Computed values

* tetragonal Cs<sub>2</sub>BrI (P4/mmm): PET-MAD-S 1.6+D3(BJ) (machine-learned potential) formation enthalpy -2.10 eV/atom
* tetragonal CaPbTi<sub>2</sub>O<sub>6</sub> (P4mm): PBE calculated lowest direct bandgap 2.336 eV
* Al (Fm-3m): PBE theoretical density 2.713 g/cc, mean NN distance 2.858 Å, a 4.042 Å, average distance from the Al site to its 12 nearest neighbors 2.858 Å [lab value: density = 2.7 g/cm³ (fcc), a = 4.05 Å (298 K, 99.996% purity)]
* 2H-Ag: PBE (remark: without LO-TO splitting) top zone-centre optical mode 168 cm⁻¹
* trigonal CdCuO<sub>2</sub> (P3m1): LDA (remark: doubtful) volume per atom 12.9 Å3/atom
* hexagonal Lu<sub>5</sub>Nd<sub>3</sub>VCd<sub>3</sub> (P6<sub>3</sub>mc): PBE formation enthalpy -0.06 eV/atom
* monoclinic Ga<sub>6</sub>AsSb<sub>5</sub> (Pm), on the lattice of In6AsSb5: PBEsol (remark: doubtful) density of states within about 0.4 eV of the Fermi energy 0.105 states/eV per atom
* L12 Au<sub>3</sub>Ni, at 6 GPa: EAM (force field) volume per atom 15.1 Å3/atom
* orthorhombic TaRu<sub>2</sub>IrO<sub>8</sub> (Imm2), at 10 GPa: rSCAN density of states within about 0.4 eV of the Fermi energy 0.447 states/eV per atom
* trigonal GaAlN<sub>2</sub> (P3m1): PBE ΔE relative to Pmn21 3.49 meV/atom
* cubic Ti<sub>3</sub>AlC (Pm-3m): PBEsol formation enthalpy -0.65 eV/atom
* rhombohedral InGa<sub>2</sub>AlSb<sub>4</sub> (R3m): LDA volume per atom 29.4 Å3/atom
* PbCaZr2O6 (Cmmm): r2SCAN+rVV10 volume per atom 13.6 Å3/atom
* alpha′-CoFe, -3% biaxial strain in the (001) plane: PBEsol volume per atom 10.7 Å3/atom [lab value: unstrained CoFe (Pm-3m): volume = 11.66 Å³/atom (diffraction)]
* orthorhombic Ba<sub>2</sub>TiPbO<sub>6</sub> (Amm2): MACE-MPA-0 (machine-learned potential) min. optical phonon freq. at Γ (imag. as negative) 67.65 cm⁻¹
* orthorhombic Mg<sub>2</sub>CdZnO<sub>4</sub> (Imm2): PBE+D3 (remark: doubtful: it includes the strain energy of another functional's geometry) total energy with respect to the P4mm configuration with 29% unlike-atom pairs -6.459 meV/atom
* shandite Ni<sub>3</sub>Sn<sub>2</sub>S<sub>2</sub>, +1% biaxial strain in the (10-10) plane: PBEsol c-axis length 13.17 Å, theoretical density 7.099 g/cc, mean NN distance 2.317 Å, distance from tin to the closest atom in its first coordination shell 2.685 Å, d<sub>max</sub> from Sn to its first coordination shell 2.890 Å, strain perpendicular to the (10-10) plane -0.954 % [lab value: unstrained Ni3Sn2S2 (R-3m): a = 5.471, c = 13.209 Å (powder neutron diffraction at room temperature); unstrained Ni3Sn2S2 (rhombohedral, R-3m): density = 6.97 g/cm³ (calculated from X-ray cell)]
* CdZnTi2O6 (R3), -1% biaxial strain in the (0001) plane: PBEsol strain perpendicular to the (0001) plane 0.991 %
* Cs2SnPbCl6 (P4/mmm): PBEsol a 5.568 Å, c-axis length 11.13 Å, theoretical density 3.872 g/cc, mean NN distance 2.996 Å, distance from cesium to the closest atom in its first coordination shell 3.905 Å, d<sub>max</sub> from Cs to its first coordination shell 3.966 Å
* Cr<sub>2</sub>I<sub>2</sub>ClBr<sub>3</sub>, atomically thin sheet: SCAN (remark: doubtful) electron affinity χ 4.76 eV
* orthorhombic CaMoO<sub>3</sub> (Cmcm): LAK density of states within about 0.2 eV of the Fermi energy 0.422 states/eV per atom
* tetragonal CdMg<sub>4</sub>Se<sub>5</sub> (I-4m2): PBE theoretical density 3.651 g/cc, mean NN distance 2.605 Å, a 4.275 Å, c-axis length 30.09 Å, average distance from the Mg site to its 4 nearest neighbors 2.599 Å
* Sn2GeSiO8 (Pm), +0.5% biaxial strain in the (001) plane: PBE d<sub>max</sub> from Si to its first coordination shell 1.931 Å, strain perpendicular to the (001) plane -0.562 %
* hexagonal TaAl (P-6m2): PET-OMAD-S (machine-learned potential) volume per atom 16.7 Å3/atom
* monoclinic GaAlP<sub>2</sub> (P2/m): PBEsol (remark: doubtful) ε<sub>s</sub> 13.6
* trigonal Cd4 S1 Se1 Te2 (P3m1, No. 156), +1.5% biaxial strain in the (0001) plane: PBE calculated lowest direct bandgap 0.221 eV
* ZrSSe, atomically thin sheet: PBEsol mean NN distance 2.606 Å, thickness excluding van der Waals radii 3.244 Å, a 3.584 Å, average distance from the Zr site to its 6 nearest neighbors 2.631 Å
* cubic NbN (Fm-3m), at 4.5 GPa: PBE volume per atom 10.6 Å3/atom [lab value: NbN (Fm-3m) at ambient pressure: volume = 10.47 Å³/atom (diffraction)]
* orthorhombic Ti<sub>2</sub>Pt<sub>2</sub>GeSi (Pmn2<sub>1</sub>): revTPSS (remark: doubtful: the average over energy may be far from the value at the Fermi level itself, and can even change the other way) density of states within about 0.4 eV of the Fermi energy 0.459 states/eV per atom
* tetragonal HfO<sub>2</sub>, +1.5% biaxial strain in the (001) plane: PBE volume per atom 11.5 Å3/atom [lab value: unstrained HfO2 (P21/c): volume = 11.53 Å³/atom (diffraction)]
* ZrTiN2I2 (Pmm2): PET-OMAD-S+D3(BJ) (machine-learned potential) Hill shear modulus 36.40 GPa, Hill Young's modulus E<sub>H</sub> 89.98 GPa
* FeBr2, sheet: PBE workfunction 5.18 eV